Calculated properties

Task: estimate the PBEsol result for ordered CsYS₁.₅Te₀.₅ in P3m1 ((0001) in-plane biaxial strain of -3%) (remark: doubtful).
Answer: direction-averaged optical dielectric constant 6.380 and direction-averaged n(0) 2.526

Q: What does PBEsol give for MgZn₂S₂Te in Imm2 (-1.6% strain applied along the [100] axis)?
A: The calculated energy gap is 0.89 eV.

Q: What does BEEF-vdW give for Hf₂ZrTa₃Cu₂ in I4mm?
A: The V/N is 18.5 Å^3/atom.

Task: estimate the CAM-B3LYP result for ordered RbKSe₀.₅S₀.₅ in Pmn2₁ ((010) in-plane biaxial strain of +0.5%).
Answer: calculated minimum direct band gap 5.691 eV

Task: estimate the WC result for AuGeSb in P2₁3.
Answer: calculated energy gap 0.00 eV

Task: estimate the PBEsol result for alpha-Zn2V2O7 in C2/c.
Answer: V/N 13.2 Å^3/atom
Experiment gives Zn2V2O7 (C2/m) a volume of 12.71 Å³/atom (diffraction).

Q: What does r2SCAN give for ordered Ge₀.₅Si₀.₅O₂ in Cmmm (under 4 GPa)?
A: The minimum optical phonon frequency ω_min at the Γ point (imaginary modes negative) is 190.6 cm-1, the average lattice thermal conductivity at 300 K is 61.90 W/(m K) and the isotopically pure lattice thermal conductivity κ_pure at 300 K, averaged over x, y and z is 65.31 W/(m K).

Q: What does rev-vdW-DF2 give for Zr₂Ir in I4/mcm (remark: without LO-TO splitting)?
A: The ω_max(Γ) is 205 cm-1.

Q: What does LDA give for HfGeS₂ in R-3m (at the lattice parameters of HfSnS₂)?
A: The N(E) within ~0.2 eV of EF is 0.423 states/eV per atom and the mean Fermi velocity ⟨vF⟩ is 6.785 10⁵ m/s.

Task: estimate the PBEsol result for ordered ScAl₀.₂₅In₀.₇₅O₃ in P-1.
Answer: V/N 11.2 Å^3/atom

Task: estimate the vdW-DF2 result for CsH₂N in Cm ((100) in-plane biaxial strain of +2%) (remark: without LO-TO splitting).
Answer: ω_max(Γ) 3297 cm-1

Q: What does PBEsol give for FePdCu2 in P4mm?
A: The magnetization M is 0.75 μB/atom.

Task: estimate the r2SCAN result for NaLuPoTe in P3m1 (3 + 3 superlattice).
Answer: direction-averaged optical dielectric constant 7.143 and direction-averaged n(0) 2.673

Task: estimate the revTPSS result for L12 NiAu₃ in Pm-3m (remark: doubtful).
Answer: mean Fermi velocity ⟨vF⟩ 4.692 10⁵ m/s

Q: What does PET-OMat-S (machine-learned potential) give for Zr₅VAu₂ in P-4m2 (remark: not the ground state)?
A: The minimum optical phonon frequency ω_min at the Γ point (imaginary modes negative) is 81.45 cm-1.

Task: estimate the HSE06 result for Cd2Zn2Se3Te in C2.
Answer: average nearest-neighbor distance around Cd (CN = 4) 2.701 Å

Task: estimate the AM05 result for AlB₃As₄ in R3m (under 5 GPa).
Answer: N(E) within ~0.2 eV of EF 0.119 states/eV per atom

Task: estimate the HISS result for AgZn2Ga in R3m (remark: without LO-TO splitting).
Answer: ω_max(Γ) 209 cm-1

Q: What does r2SCAN give for ordered Cs₀.₅Rb₀.₅LaO₂ in P-6m2 (+3% (0001) biaxial strain, out-of-plane dimension fixed) (remark: without LO-TO splitting)?
A: The ω_max(Γ) is 406 cm-1.

Q: What does SOGGA11-X give for GaAl₂BSb₄ in Pmm2?
A: The calculated minimum direct band gap is 2.275 eV.

Q: What does PBEsol on HSE06 bands + spin-orbit coupling give for Na2MgCdAs2 in P-4m2?
A: The direction-averaged μe at 300 K is 1002 cm2/V·s, the basal-plane electron mobility at 300 K is 1047 cm2/V·s, the electron mobility along the c axis at 300 K is 910.7 cm2/V·s, the directionally averaged hole mobility at 300 K is 56.59 cm2/V·s, the hole mobility in the ab plane at 300 K is 73.68 cm2/V·s and the μh,c (300 K) is 22.41 cm2/V·s.

Task: estimate the r2SCAN+D3(BJ) result for Sr₂SBr₂ in R-3m.
Answer: calculated minimum direct band gap 4.494 eV

Task: estimate the PBEsol result for Cs₂NaInI₄ in P2/m.
Answer: formation energy per atom -1.32 eV per atom

Task: estimate the r2SCAN+rVV10 result for CdIn₂SiAsP₃ in Cm.
Answer: conduction-band effective mass 0.12 m0